{"compound": "IrCo4Pt2", "space_group": "R3m, no. 160", "method": "BEEF-vdW", "remark": "doubtful: it includes the strain energy of another functional's geometry", "formation energy [eV/atom]": 0.08}
{"compound": "BaSrCa2S8", "space_group": "P422", "method": "SevenNet-l3i5 (machine-learned potential)", "bulk modulus [GPa]": 42}
{"compound": "Mo2IrAg2Pt3", "space_group": "Pmm2, no. 25", "method": "HSE06", "formation energy [eV/atom]": 0.07}
{"compound": "hexagonal HgO", "system": "under uniaxial strain of +1% in the [11-20] direction", "method": "rev-vdW-DF2", "remark": "doubtful: the k-points may have missed a band edge, or a crossing of bands", "mean electron effective mass [m_e]": 1.84}
{"compound": "CrNbN2", "space_group": "Cm, no. 8", "method": "r2SCAN", "density of states within about 0.4 eV of the Fermi level [states/eV per atom]": 0.125, "largest spin moment on one atom [μB]": 2.656}
{"compound": "Fe2Ru9Cu", "space_group": "P4/mmm, no. 123", "system": "under biaxial strain of +0.75% in the (001) plane", "method": "PBEsol", "lattice constant a [Å]": 3.732, "lattice constant c [Å]": 11.06, "density [g/cm³]": 11.69, "mean distance to the nearest neighbour [Å]": 2.589, "shortest distance from Ru to its first shell of neighbours [Å]": 2.564, "longest distance from Ru to its first shell of neighbours [Å]": 2.664}
{"compound": "NiAg4", "space_group": "I4/mmm, no. 139", "method": "PBEsol", "density of states within about 0.2 eV of the Fermi level [states/eV per atom]": 0.507}
{"compound": "Li9BiSb2", "space_group": "Immm, no. 71", "system": "under biaxial strain of +0.75% in the (001) plane", "method": "GLLB-SC", "computed band gap [eV]": 1.43}
{"compound": "MgPd2Ag", "space_group": "Fm-3m, no. 225", "method": "PBEsol", "bulk modulus [GPa]": 131}
{"compound": "ZrNiGa", "space_group": "P-62m, no. 189", "method": "optB88-vdW", "volume [Å³/atom]": 15.8}
{"compound": "Co", "space_group": "Fm-3m, no. 225", "system": "under uniaxial strain of -3% in the [001] direction", "expt.": "Co (cubic close-packed (fcc), nanocrystalline, Fm-3m): ordered moment 1.8 μB (film, 21.6 nm, for Co, 300 K, SQUID magnetometry)", "method": "WC", "density of states within about 0.2 eV of the Fermi level [states/eV per atom]": 1.144, "mean Fermi velocity [10⁵ m/s]": 3.724, "spin polarisation near the Fermi level [%]": -73.17, "largest spin moment on one atom [μB]": 1.673}
{"compound": "C20H16Br2", "space_group": "P-1, no. 2", "expt.": "volume 10.60 Å³/atom (133 K, diffraction)", "method": "HSE06+D3", "volume [Å³/atom]": 10.7}
{"compound": "Al4As3Sb", "space_group": "I2_12_12_1, no. 24", "method": "DD-PBE0", "median energy of the optical transitions [eV]": 4.716}
{"compound": "Li2Se", "space_group": "Pn-3m, no. 224", "method": "PBEsol", "hole mass (harmonic mean over directions) [m_e]": 2.755}
{"compound": "Co4NiCu3", "space_group": "R-3m, no. 166", "method": "PBEsol", "density of states within about 0.2 eV of the Fermi level [states/eV per atom]": 1.046, "spin polarisation near the Fermi level [%]": -70.78, "largest spin moment on one atom [μB]": 1.651}
{"compound": "ZrSiO4", "space_group": "Pmmm, no. 47", "expt.": "ZrSiO4 (I41/amd): volume 10.97 Å³/atom (diffraction)", "method": "MACE-MPA-0+D3(BJ) (machine-learned potential)", "volume [Å³/atom]": 10.7}
{"compound": "Au2Sn3Pb", "space_group": "Pn-3m", "method": "PBEsol", "volume [Å³/atom]": 25.5}
{"compound": "Cs2HfO3", "space_group": "Cmcm, no. 63", "method": "LDA", "remark": "doubtful: it includes the strain energy of another functional's geometry", "energy relative to the P21/c structure [meV/atom]": -136.1}
{"compound": "RbInBiH", "space_group": "P3m1, no. 156", "system": "constrained to the RbGaBiH lattice", "method": "SG4", "computed band gap [eV]": 0.34}
{"compound": "Co4CuSn5", "space_group": "P4/mmm", "method": "PET-OMat-S (machine-learned potential)", "remark": "without LO-TO splitting", "highest zone-center phonon frequency [cm-1]": 182}
{"compound": "YSbO4", "space_group": "I4_1/amd, no. 141", "method": "PBEsol", "lowest optical phonon at the zone centre (negative if imaginary) [cm⁻¹]": 47.25, "mean electronic relative permittivity": 4.088, "long-wavelength refractive index (mean over directions)": 2.022, "birefringence (extraordinary less ordinary index)": 0.184}
{"compound": "MoCo5", "space_group": "Cmmm, no. 65", "method": "HSE06", "remark": "doubtful: it relaxed to a cell whose proportions differ from the given one's by over 8%", "net magnetic moment [μB/atom]": 1.77}
{"compound": "Pt7Ir", "space_group": "Fm-3m, no. 225", "method": "SevenNet-l3i5 (machine-learned potential)", "volume [Å³/atom]": 15.6}
{"compound": "purple plague (AuAl2)", "space_group": "Fm-3m", "system": "+2% biaxial strain in the (111) plane", "expt.": "unstrained AuAl2 (C1, Fm-3m): density 7.5 g/cm³; unstrained AuAl2 (fluorite, Fm-3m): a = 6.012 Å", "method": "r2SCAN", "lattice constant a [Å]": 6.054, "density [g/cm³]": 7.516, "mean distance to the nearest neighbour [Å]": 2.598, "shortest distance from Au to its first shell of neighbours [Å]": 2.598, "longest distance from Au to its first shell of neighbours [Å]": 2.630, "strain normal to the (111) plane [%]": -1.575}
{"compound": "CaY2Au2AgIn3", "space_group": "Cm, no. 8", "method": "r2SCAN+rVV10+SOC", "remark": "doubtful: it includes the strain energy of another functional's geometry", "energy relative to the Amm2 order [meV/atom]": -3.016}
{"compound": "FeRh4Si2", "space_group": "R-3m, no. 166", "method": "TPSS", "formation energy [eV/atom]": -0.59}
{"compound": "CuFeS2", "space_group": "P-4m2, no. 115", "system": "constrained to the CuAlS2 lattice", "expt.": "unstrained CuFeS2 (I-42d): band gap 0.53 eV", "method": "LDA", "computed band gap [eV]": 0.00}
{"compound": "MgZnO2", "space_group": "P3m1, no. 156", "system": "under uniaxial strain of +1.5% in the [11-20] direction", "method": "PET-OMAD-S (machine-learned potential)", "energy relative to the unstrained cell [meV/atom]": 0.931, "uniaxial stress, positive in tension [GPa]": 1.673}
{"compound": "K4Cu2AsSb", "space_group": "Amm2", "method": "PBEsol", "volume [Å³/atom]": 29.3}
{"compound": "NbMo5N3", "space_group": "P3m1, no. 156", "method": "optB86b-vdW", "density of states within about 0.2 eV of the Fermi level [states/eV per atom]": 0.558}
{"compound": "Sn3SeTe2", "space_group": "P-3m1, no. 164", "system": "constrained to the Ge3SeTe2 lattice", "method": "PBEsol", "bulk modulus [GPa]": 97}
{"compound": "Ru3IrCo3", "space_group": "R3m", "method": "PBEsol", "volume [Å³/atom]": 12.4}